DFT results

HSE06 hybrid DFT gives Cr2S3 [P-3] a theoretical Eg (direct) of 1.38 eV. Measurements on Cr2S3 (R-3) find a band gap of 0.98 eV (powder, UV-Vis absorption).
HSE06 hybrid DFT gives Cr3O5 [C2/c] a theoretical Eg (direct) of 0.16 eV.
r2SCAN+rVV10 gives Tl3Ac2PuS6 [C2/m] a theoretical Eg (direct) of 0.98 eV and a theoretical fundamental gap including spin–orbit effects of 0.84 eV.
HSE06 hybrid DFT gives orthorhombic CrI2 a theoretical Eg (direct) of 2.61 eV and a theoretical fundamental gap including spin–orbit effects of 2.46 eV.
HSE06 hybrid DFT predicts that C9H10N2S [P-1] has a theoretical Eg (direct) of 3.54 eV and a theoretical fundamental gap including spin–orbit effects of 3.50 eV.
HSE06 hybrid DFT predicts that TlCuF3 [I4/mcm] has a theoretical Eg (direct) of 3.74 eV and a theoretical fundamental gap including spin–orbit effects of 3.65 eV.
HSE06 hybrid DFT predicts that Sr2CoMoO6 [C2/m] has a theoretical Eg (direct) of 2.59 eV.
HSE06 hybrid DFT gives RbAlBr6 [P1] a theoretical Eg (direct) of 3.35 eV, a theoretical fundamental gap including spin–orbit effects of 3.21 eV and a theoretical spin-orbit-corrected direct band-gap energy of 3.31 eV.
HSE06 hybrid DFT gives C13H10N4O4 [P-1] a theoretical Eg (direct) of 2.75 eV and a theoretical fundamental gap including spin–orbit effects of 2.72 eV.
HSE06 hybrid DFT predicts that LiGd2OsO6 [P21/c] has a theoretical Eg (direct) of 2.61 eV.
HSE06 hybrid DFT predicts that RbMgRuBr6 [P312] has a theoretical Eg (direct) of 1.88 eV.
HSE06 hybrid DFT gives KSnVSe4 [Pm] a theoretical Eg (direct) of 1.37 eV and a theoretical fundamental gap including spin–orbit effects of 1.18 eV.
r2SCAN meta-GGA predicts that Li3CrU2S6 [P-1] has a theoretical Eg (direct) of 0.17 eV and a theoretical fundamental gap including spin–orbit effects of 0.07 eV.
HSE06 hybrid DFT predicts that BaSrAmSbO6 [P-1] has a theoretical Eg (direct) of 3.02 eV.
HSE06 hybrid DFT predicts that LiBaAcO3 [Cmcm] has a theoretical Eg (direct) of 4.58 eV, a theoretical fundamental gap including spin–orbit effects of 4.01 eV and a theoretical spin-orbit-corrected direct band-gap energy of 4.40 eV.
HSE06 hybrid DFT predicts that H10B2N2 [Pc] has a theoretical Eg (direct) of 7.52 eV and a theoretical fundamental gap including spin–orbit effects of 7.50 eV.